First-principles data

| crystal | symmetry | case | method | result | lab value |
|---|---|---|---|---|---|
| C3 Lu2 N6 | R32, No. 155 | - | r2SCAN | bulk modulus B_0 89 GPa | - |
| Br3 K7 Mn2 O6 | Cm, No. 8 | - | r2SCAN | mass per unit volume 2.41 g/cc; cohesive energy of the solid 3.78 eV/atom | - |
| Ba1 Lu2 O5 Pd1 | P4/mbm, No. 127 | - | r2SCAN | mass per unit volume 9.32 g/cc; decomposition energy (negative if stable) 31 meV per atom; cohesive energy of the solid 6.14 eV/atom | - |
| Al1 K3 Sb2 | Ibam, No. 72 | - | PBE | mass per unit volume 2.77 g/cc; decomposition energy (negative if stable) -23 meV per atom; cohesive energy of the solid 2.35 eV/atom | - |
| gamma-LiBO2 | - | - | r²SCAN+D4 | formation energy per atom -2.6 eV/atom | LiBO2 (P21/c): formation enthalpy -2.6745 eV/atom (298.15 K) |
| Br2 H1 Tl1 V1 | Pmn21, No. 31 | - | r²SCAN+U+rVV10 | theoretical min. direct gap 2.37 eV | - |
| Al2 O4 V1 | Imma, No. 74 | - | r²SCAN+U | V/N 10 Å³/atom | - |
| K2 O6 Re1 U1 | Fm-3m, No. 225 | - | r²SCAN+U | maximum local magnetic moment 1.09 μ_B; saturation magnetization 0.25 T; spin polarization ratio at the Fermi energy (absolute value) 100 %; energy advantage of parallel spin alignment over the best alternative arrangement 27.9 meV per magnetic atom | - |
| Ag1 Au3 Sn1 | P213, No. 198 | - | r2SCAN | formation energy per atom 0.1 eV/atom | - |
| RbGaMo2O8 | P-3 | - | r2SCAN | V/N 17 Å³/atom | - |
| Ag1 Cs2 Nb1 S4 | Fddd, No. 70 | - | r2SCAN | electronic dielectric permittivity ε_el (r2SCAN meta-GGA) 4.13 | - |
| KPdI3 | Cmmm | - | r²SCAN+rVV10 | magnetic moment per atom 0.0 μ_B/atom | - |
| Pt1 Y2 | Pnma, No. 62 | NM calculation | r2SCAN | formation energy per atom -1.0 eV/atom | - |
| F4 O1 W1 | P4/n, No. 85 | NM calculation | r²SCAN+U+rVV10 | mass per unit volume 5.77 g/cc | F4 O1 W1 (monoclinic, C2/m): density 5.07 g/cm³ (298 K) |
| Hg1 Te1 | Pnma, No. 62 | - | r²SCAN+D4 | V/N 33 Å³/atom | Hg1 Te1 (F-43m): volume 34.01 Å³/atom (diffraction) |
| Co2 Ni1 Si1 | Fm-3m, No. 225 | - | r2SCAN | magnetic moment per atom 0.8 μ_B/atom | - |
| Ag1 Na2 Sn2 | I41/a, No. 88 | - | r2SCAN | V/N 24 Å³/atom | - |
| ordered H3O5K0.75Li0.25S | Pc, No. 7 | - | r²SCAN+rVV10 | magnetic moment per atom 0.0 μ_B/atom | - |
| ordered Ti3In0.5Al0.5N | P4/mmm, No. 123 | - | r2SCAN | maximum local magnetic moment 0.12 μ_B; saturation magnetization 0.07 T; spin polarization ratio at the Fermi energy (absolute value) 16 %; energy advantage of parallel spin alignment over the best alternative arrangement 1 meV per magnetic atom | - |
| K3ReO4 | I-42m | - | r²SCAN+rVV10 | shear modulus G 17 GPa; modulus of elasticity 45 GPa | - |
| Ba3 O6 Tm2 | R3, No. 146 | - | r2SCAN | mass per unit volume 7.07 g/cc | - |
| ordered AuTe0.5Se0.5 | Cm, No. 8 | - | r²SCAN+D4 | mass per unit volume 9.80 g/cc; total density of states (TDOS) at E_F 0.132 per eV per atom | - |
| Na3VO4·3H2O | R3, No. 146 | - | r²SCAN+U+rVV10 | V/N 9 Å³/atom | - |
| Cr2 Cs1 F6 | C2/m, No. 12 | - | PBE+U | mass per unit volume 3.81 g/cc | - |
| Cs1 I3 Ra1 | Pnma, No. 62 | - | PBE | magnetic moment per atom 0.0 μ_B/atom | - |
| CsClO3 | P213 | - | PBE | V/N 25 Å³/atom | CsClO3 (R3m): volume 19.67 Å³/atom (298 K, diffraction) |
| Pb2S6O6(SO4) | C2 | - | PBE | formation energy per atom -1.0 eV/atom | - |
| Br2 O2 W1 | Cc, No. 9 | - | vdW-DF3-opt2 | theoretical min. direct gap 0.90 eV | - |
| F12 Ni5 | P312, No. 149 | - | r²SCAN+U | maximum local magnetic moment 1.74 μ_B; saturation magnetization 0.00 T; energy advantage of parallel spin alignment over the best alternative arrangement -20 meV per magnetic atom | - |
| Ba3Mn2O5Br | P4/mmm | - | r²SCAN+rVV10 | V/N 18 Å³/atom | - |
| LiCu5Si2 | Amm2 | - | r2SCAN | magnetic moment per atom 0.0 μ_B/atom | - |
| Cl1 F4 Pb2 Rb1 | P4/mmm, No. 123 | - | an optimally tuned hybrid (PBE-based) | tuned short-range Fock exchange fraction α 37.8 %; spread of the Wannier function used for tuning 2.11 Å² | - |